Computed values

Compound; Space group; Case; Functional; Remark; Calculated band gap [eV]; measured
trigonal SnSiGe2; P31m; -; DFT (PBEsol); -; 0.00; -
LaSbTe; P4/nmm; (100) surface, 11.1 Å film; DFT-LDA; -; 0.00; -
InGa2Al2PAs4; Cm; -; DFT (r2SCAN); -; 1.19; -
AlBAs2; R3m; (11-20) surface, 16.4 Å film; DFT (PBE); -; 0.17; -
monoclinic HfTiO4; P2/c; -; hybrid DFT (HSE06); -; 4.43; HfTiO4 (orthorhombic, Pbcn): optical gap 3.42 eV (film, as deposited, indirect allowed transition, XPS Hf:Ti 0.48:0.52, optical absorption)
SnBiSbSe4; R3m; sheet, 1 layer; PBE0; doubtful: the step to a band edge, which was taken from another method's bands, may not hold here; 1.36; -
trigonal GeSi2C2Sn (11-20); P3m1; film 5.3 angstroms in thickness; DFT (PBE); doubtful: the gap is so narrow that the bands may be crossed or inverted; 0.10; -
rhombohedral Sn2GeSi (11-20); R3m; hydrogen-terminated film, 4.3 Å thick; HSEsol; -; 2.37; -
MnSb2F12; P-1; -; LAK; -; 2.63; -
rocksalt SnSe (110); -; film 6.4 angstroms in thickness; DFT (r2SCAN); -; 0.00; bulk SnSe (orthorhombic GeS type, Pnma): band gap 0.9 eV
monoclinic AlBNAs (010); Cm; film 5.3 angstroms in thickness; DFT (r2SCAN); -; 1.70; -
L21 Ni2MnIn (110); -; film 8.6 angstroms in thickness; DFT (PBE); -; 0.00; -